crystal  space group  system  functional  cell volume per atom [Å³/atom]  observed
In2BiSbO8  Immm  -  HISS+SOC  12  -
AlAs  P42/mnm  -  PET-OMAD-S (machine-learned potential)  24  AlAs (F-43m): volume = 22.67 Å³/atom (diffraction)
Hf2RhNiCu2Al2  P-4m2  -  PET-OMat-S (machine-learned potential)  15  -
Nb3Au2  I4/mmm  uniaxial strain ε = +3% along [100]  BLYP  19  unstrained Nb3Au2 (I4/mmm): volume = 17.34 Å³/atom (diffraction)
La2OsPd  Amm2  -  DFT-r2SCAN  24  -
Ga4P3As  P3m1  -  GFN1-xTB (tight binding)  23  -
MgRh5  R32  +2.4% equibiaxial strain in (0001)  vdW-DF-cx  14  -
Ba2SrO3  Immm  -  MACE-MPA-0+D3(BJ) (machine-learned potential)  20  -
FrPdO2  Cmcm  -  DFT-PBEsol  25  -
Rb2HgGeSe4  I-42m  -  PET-OMAD-S (machine-learned potential)  29  -
KLaHf2O6  C2/m  -  DFT-PBEsol  19  -
NaLiGa2S4  I-4  -  DFT-PBEsol  21  -